DFT results

r2SCAN+rVV10 gives Cs2S (P4/nmm) a formation enthalpy of -1.24 eV per atom. As measured, Cs2S (Pnma) has a formation enthalpy of -360 kJ/mol, or -1.24 eV/atom (298 K).
r2SCAN predicts that ScP5 (P21/m) has a density ρ of 2.95 g/cc and a cohesive energy Ec of 4.03 eV per atom.
r2SCAN predicts that LiGdW2O8 (I-4) has a density ρ of 7.32 g/cc, a ΔE vs. competing phases of 16 meV per atom and a cohesive energy Ec of 6.39 eV per atom.
r2SCAN+D4 predicts that WO2(TeO3) (C2) has a density ρ of 6.84 g/cc and a ΔE vs. competing phases of 31 meV per atom.
r2SCAN predicts that orthorhombic AuO₆RbTe (Imma) has a shear modulus of 73 GPa and an elastic modulus of 180 GPa.
HSE06 predicts that TlAuI2 (R-3m) has a calculated Eg^dir of 4.06 eV, a density ρ of 4.86 g/cc and a ΔE vs. competing phases of 30 meV per atom.
r2SCAN predicts that LaRuSiH (P4/nmm) has a density ρ of 6.55 g/cc, a ΔE vs. competing phases of 7 meV per atom, a cohesive energy Ec of 5.17 eV per atom and a density of states at the Fermi level of 0.29 per eV per atom.
PBE predicts that rhombohedral tungsten mononitride (R3̄m) has a formation enthalpy of -0.03 eV per atom. Measurements on WN (phase not stated) find a formation enthalpy of -24 kJ/mol.
r2SCAN+rVV10 gives AgSiBO4 (R-3m) a density ρ of 4.40 g/cc, a ΔE vs. competing phases of 67 meV per atom and a cohesive energy Ec of 5.89 eV per atom.
HSE06 predicts that orthorhombic copper oxysulfate (Fddd) has a maximum magnetic moment on an individual atom of 0.75 Bohr magnetons, a magnetization of 0.00 T and an E(lowest non-FM order) − E(FM) of -6 meV per magnetic atom. In the lab, Cu2O(SO4) (monoclinic dolerophanite, C2/m) shows an ordered moment of 0.86 μB (for Cu, 1.5 K, neutron powder diffraction). In the lab, CuS0.5O2.5 (alloy, C2/m) shows a saturation moment per atom of 0.0575 μB (along b, 1.5 K, neutron diffraction).
r2SCAN+U gives brannerite-type magnesium metavanadate a V/N of 11.2 Å³ per atom. In the lab, it shows a volume of 11.28 Å³/atom (diffraction).
r2SCAN gives Li3Hf4As5 (R-3m) (no spin) a density ρ of 8.72 g/cc, a cohesive energy Ec of 4.67 eV per atom and a density of states at the Fermi level of 0.31 per eV per atom.
r2SCAN gives cubic GeHgSr₂ (Fm3̄m) a V/N of 29.7 Å³ per atom.
r2SCAN+rVV10 predicts that orthorhombic AuCsPd₂Se₄ (Cmmm) has a formation enthalpy of -0.52 eV per atom.
PBE predicts that rock-salt lanthanum arsenide has a V/N of 29.7 Å³ per atom. Measurements on it find a volume of 28.72 Å³/atom (diffraction).
r2SCAN gives MnFe2GaN4 (I-42m) a net magnetic moment μ of 0.00 μB/atom.